Heusler ScAu₂In
functional: r2SCAN
shear modulus: 25 GPa
Young's modulus: 71 GPa

Heusler Cu₂ZrAl (Fm-3m)
functional: r²SCAN+rVV10
shear modulus: 57 GPa
Young's modulus: 152 GPa

β-Ga2O3 (C2/m)
functional: r2SCAN
shear modulus: 80 GPa
Young's modulus: 208 GPa
expt.: shear modulus = 88 GPa (β, single crystal), Young's modulus = 209.3 GPa (single crystal, resonant ultrasound spectroscopy)

Pa₃Al (I4/mmm)
functional: r²SCAN+rVV10
shear modulus: 55 GPa
Young's modulus: 140 GPa

Ga₂₇As₂₆Se (F-43m)
functional: r2SCAN
shear modulus: 37 GPa
Young's modulus: 95 GPa

Ca₁₅CoS₁₆ (I4/mmm)
functional: r2SCAN
shear modulus: 43 GPa
Young's modulus: 105 GPa

Zn₁₆S₁₅Cl (I-43m)
functional: r2SCAN
shear modulus: 27 GPa
Young's modulus: 73 GPa

Cu₂₆Pb (Fm-3m)
functional: PBEsol
shear modulus: 43 GPa
Young's modulus: 118 GPa